Calculated properties

Formula & Space group & Case & measured & Functional & Remark & Result \\
\hline
wurtzite AlP & P63mc & - & AlP (F-43m): static permittivity 9.8 (compilation) & PBEsol & - & static relative permittivity 11 \\
CaFe$_2$Se$_4$ & I4$_1$/amd & - & - & MACE-MPA-0 (machine-learned potential) & doubtful: it relaxed to a cell whose proportions differ from the given one's by over 8% & volume per atom 22 Å³ per atom \\
Hf$_5$N$_5$O$_2$ & C2/m & uniaxially strained by -1% along [010] & - & r2SCAN & - & maximum first-shell bond length around hafnium 2.395 angstrom; average lateral strain 0.213 % \\
ZrZn$_3$ & Pm$\bar{3}$m & - & - & PBEsol & without LO-TO splitting & highest phonon wavenumber at q = 0 (without LO–TO splitting) 224 1/cm \\
NaSb & P4/mmm & - & NaSb (P21/c): volume 29.80 Å³/atom (diffraction) & PBEsol & - & volume per atom 25 Å³ per atom \\
BiSb$_3$Se$_3$Te$_3$ & - & 2D form, +2% in-plane uniaxial strain perpendicular to the shortest lattice vector & - & LDA & doubtful & valence band maximum below the vacuum level 5.7 eV \\
NaI & Fm$\bar{3}$m & (110)-plane biaxial strain: +0.8% & unstrained NaI (Fm-3m): band gap 5.8 eV & HSE06@PBE & - & computed energy gap 4.6 eV \\
La$_3$GdPt$_4$Bi$_4$ & P$\bar{4}$3m & uniaxially strained by +0.75% along [001] & - & MACE-MPA-0 (machine-learned potential) & - & volume per atom 27 Å³ per atom \\
WMo3S4Se4 & Pm & -3% biaxial strain in the (001) plane & - & PET-OMAD-S+D3(BJ) (machine-learned potential) & - & E(ε) − E(0) 27.68 meV per atom; avg. in-plane stress (+ = tension) -8.783 GPa \\
2H-SnS$_2$ & P$\bar{3}$m1 & (0001)-plane biaxial strain: -2.4% & unstrained SnS2 (P-3m1): static permittivity 17.8 (in the basal plane, infrared reflectivity) & PBE+D3(BJ) & - & static relative permittivity 14 \\
Sn$_3$C$_2$Ge & P3m1 & - & - & rSCAN & - & electronic density of states near the Fermi level (within about 0.2 eV) 0.144 states/eV per atom \\
TiSi$_2$O$_6$ & C2 & at 7.5 gigapascals & - & PBE & - & volume per atom 12 Å³ per atom \\